DFT-LDA gives AlRbTe2 (C2/c) (remark: without LO-TO splitting) a highest Γ-point phonon frequency of 354 cm⁻¹.
DFT (PBEsol) gives AsF6K (R-3) (remark: without LO-TO splitting) a highest Γ-point phonon frequency of 654 cm⁻¹. As measured, it has a highest zone-centre phonon of 703 cm⁻¹ (powder, infrared absorption).
DFT (PBEsol) gives W2C (R-3m) (remark: without LO-TO splitting) a highest Γ-point phonon frequency of 699 cm⁻¹.
DFT-LDA predicts that CuMo2Ru (Fm-3m) (remark: without LO-TO splitting) has a highest Γ-point phonon frequency of 188 cm⁻¹.
r2SCAN meta-GGA predicts that Cu2P (Fm-3m) (remark: without LO-TO splitting) has a highest Γ-point phonon frequency of 280 cm⁻¹.
AM05 predicts that F6LiMoNa2 (Fm-3m) (remark: without LO-TO splitting) has a highest Γ-point phonon frequency of 568 cm⁻¹.
HSE06 hybrid DFT gives CNNb2Ta2 (P3m1) (remark: without LO-TO splitting) a highest Γ-point phonon frequency of 661 cm⁻¹.
SevenNet-l3i5+D3(BJ) (machine-learned potential) predicts that La3BiSe3 (C2/m) (remark: without LO-TO splitting) has a highest Γ-point phonon frequency of 178 cm⁻¹.
DFT-LDA predicts that AlIr2Mo (P4/mmm) (on the lattice of MoNi2Al) (remark: without LO-TO splitting) has a highest Γ-point phonon frequency of 496 cm⁻¹.
r2SCAN meta-GGA predicts that FeB-type SiTi (Pnma) (+1% biaxial strain in the (001) plane) (remark: without LO-TO splitting) has a highest Γ-point phonon frequency of 449 cm⁻¹.
PET-OMat-S+D3(BJ) (machine-learned potential) gives HfTiO4 (I41md) (+1.2% uniaxial strain along [001]) (remark: without LO-TO splitting) a highest Γ-point phonon frequency of 798 cm⁻¹.
DFT (PBEsol) gives A15 V3Pt (Pm-3n) (remark: without LO-TO splitting) a highest Γ-point phonon frequency of 294 cm⁻¹.
r2SCAN meta-GGA predicts that NbRu2Ti (P4/mmm) (+2.4% shear strain between [100] and [001]) (remark: without LO-TO splitting) has a highest Γ-point phonon frequency of 258 cm⁻¹.
r2SCAN+rVV10 gives AlBr8InY2 (P-1) (remark: without LO-TO splitting) a highest Γ-point phonon frequency of 214 cm⁻¹.
r2SCAN meta-GGA predicts that AgAu2CaZn2 (P-3m1) (-2% biaxial strain in the (0001) plane) (remark: without LO-TO splitting) has a highest Γ-point phonon frequency of 197 cm⁻¹.
DFT (PBEsol) gives Na2P2Si (Ibam) (remark: without LO-TO splitting) a highest Γ-point phonon frequency of 498 cm⁻¹.
r2SCAN+rVV10 gives Bi2GeTe4 (R-3m) (-2.4% uniaxial strain along [1-100]) (remark: without LO-TO splitting) a highest Γ-point phonon frequency of 156 cm⁻¹. Experiment gives unstrained Bi2GeTe4 (R-3m) a highest zone-centre phonon of 152 cm⁻¹ (single crystal, 300 K, Raman scattering).
SevenNet-0 (machine-learned potential) predicts that SeTi3 (Cmcm) (remark: doubtful: it relaxed to a cell whose proportions differ from the given one's by over 8%; without LO-TO splitting) has a highest Γ-point phonon frequency of 225 cm⁻¹.
DFT (PBEsol) predicts that GeSbV (I4mm) (on the lattice of VGeAs) (remark: without LO-TO splitting) has a highest Γ-point phonon frequency of 301 cm⁻¹.
DFT (PBEsol) predicts that scheelite-type O4SrW (-0.75% uniaxial strain along [110]) (remark: without LO-TO splitting) has a highest Γ-point phonon frequency of 916 cm⁻¹. Experimentally, unstrained O4SrW (I41/a) has a highest zone-centre phonon of 921 cm⁻¹ (room-temperature Raman scattering).
DFT (PBEsol) predicts that N3TiWZr (P-6) (remark: without LO-TO splitting) has a highest Γ-point phonon frequency of 595 cm⁻¹.
r2SCAN+D3(BJ) predicts that Cu2Se (C2/m) (remark: without LO-TO splitting) has a highest Γ-point phonon frequency of 238 cm⁻¹.
HISS gives MgS2Te2Zn3 (C2) (+1.6% uniaxial strain along [100]) (remark: without LO-TO splitting) a highest Γ-point phonon frequency of 351 cm⁻¹.
DFT (PBEsol) gives AlLiScZn (F-43m) (remark: without LO-TO splitting) a highest Γ-point phonon frequency of 410 cm⁻¹.
r2SCAN meta-GGA gives In2OTi6 (Fm-3m) (remark: without LO-TO splitting) a highest Γ-point phonon frequency of 413 cm⁻¹.
PET-OMat-S (machine-learned potential) predicts that Ca3Cu2FeO6 (C2/m) (remark: without LO-TO splitting) has a highest Γ-point phonon frequency of 581 cm⁻¹.
DFT (PBEsol) predicts that fergusonite LuO4Ta (C2/c) (-1.5% uniaxial strain along [001]) (remark: without LO-TO splitting) has a highest Γ-point phonon frequency of 816 cm⁻¹.
DFT (PBEsol) predicts that L10 IrTa (remark: without LO-TO splitting) has a highest Γ-point phonon frequency of 180 cm⁻¹.
DFT (PBEsol) gives Ag6AlGa3La2 (P-6m2) (on the lattice of Sr2Ag6AlGa3) (remark: without LO-TO splitting) a highest Γ-point phonon frequency of 274 cm⁻¹.
DFT (PBEsol) gives BaNSnSr2 (P4/mmm) (remark: without LO-TO splitting) a highest Γ-point phonon frequency of 214 cm⁻¹.
SevenNet-0 (machine-learned potential) predicts that o-MAX AlC2Mo2Ti (remark: without LO-TO splitting) has a highest Γ-point phonon frequency of 644 cm⁻¹. In experiments on it, the highest zone-centre phonon is 704.2 cm⁻¹ (powder, Raman).
PET-OMAD-S (machine-learned potential) gives rock-salt HfN (+5.4% shear strain between [001] and [110]) (remark: without LO-TO splitting) a highest Γ-point phonon frequency of 514 cm⁻¹.